crystal & symmetry & system & theory & result & measured \\
\hline
cubic SrLa$_2$O$_4$(100) slab & Fd-3m & - & r2SCAN & surface energy per unit area 0.83 J m⁻² & - \\
Sc2Mo3O12 & Pbcn & - & HSE06, on the structure from r²SCAN, of the electrons alone, at long wavelengths & refractive index from the HSE06 hybrid functional 1.731; birefringence at the HSE06 level 0.030 & - \\
trigonal Ta$_3$W$_2$Mo$_4$ & P-3m1 & - & r²SCAN+rVV10 & theoretical band gap 0.00 eV & - \\
orthorhombic SrSi$_6$N$_8$ & Imm2 & - & G₀W₀@r²SCAN & G₀W₀ onset energy for fast impact ionization by hot electrons 9.83 eV; one-shot GW band gap adopted for the impact-ionization rate calculation 5.24 eV; onset energy of fast impact ionization for holes (G0W0) 8.8 eV; one-shot GW lifetime of electrons 15 eV above the bottom of the conduction band 1.28 fs & band gap = 3.6 eV (powder, diffuse reflectance edge) \\
monoclinic CrP$_2$O$_7$ & P2$_1$ & - & r2SCAN & D$_{calc}$ 3.04 g cm⁻³; energy relative to competing phases 10 meV per atom; atomisation energy per atom 5.25 eV/atom & - \\
BaLa4Cu4FeO13 & P4/m & - & r2SCAN & shear modulus 69 GPa; E-modulus 178 GPa & - \\
rhombohedral Ca$_4$S$_3$ & R-3m & - & r²SCAN+rVV10 & plasma frequency for light polarized along a 1.44 eV; plasma frequency along the b axis 1.44 eV; intraband plasma frequency for c-axis polarisation 0.59 eV; intraband plasma frequency maximised over crystal directions 1.44 eV & - \\
chalcopyrite-type LiPN$_2$(110) slab & - & - & r²SCAN+rVV10 & ionization potential (IP) 6.34 eV & - \\
Rh2O3(II)-type Fe2O3 & Pbcn & - & r²SCAN+U & largest atom-resolved magnetic moment 3.90 μB; spontaneous magnetization 0.00 T; energy advantage of parallel spin alignment over the best alternative arrangement -215 meV per magnetic atom & Fe2O3 (R-3c): ordered moment = 4.22 μB (powder, for Fe, neutron diffraction); Fe2O3 (γ): saturation magnetisation = 0.503 T \\
orthorhombic YWB$_4$ & Pbam & - & time-dependent r²SCAN & main EELS peak energy (TDDFT) 21.3 eV & - \\
monoclinic Mn$_2$V$_3$O$_8$ & C2/m & - & r²SCAN+U & bulk elastic modulus 149 GPa & - \\
tetragonal AgMg$_2$InS$_4$ & I-42m & temperature: 300 & HSE06 & κ$_L$ along c at 300 K (HSE06, phonon BTE) 2.90 W/(m K) & - \\
tetragonal Cu$_4$CdZnSn$_2$S$_8$ & P-42m & - & perturbation theory (r²SCAN) & clamped-ion permittivity ε$_∞$ used for AMSET transport calculations 9.7 & - \\
monoclinic Na$_3$WN$_3$ & Cc & - & BSE on r²SCAN & N K-edge linear dichroism 5.18 Mb; E$_{CBM}$ − E$_{peak}$ for the first N K-edge XANES peak (BSE) 0.7 eV & - \\
monoclinic BaWN$_3$(100) slab & P2$_1$/c & - & r2SCAN & surface energy per unit area 1.09 J m⁻² & - \\
B1 thorium monocarbide & - & - & r2SCAN & phonon-limited resistivity at 300 K along the most conductive direction (r2SCAN) 52.73 micro-ohm cm & - \\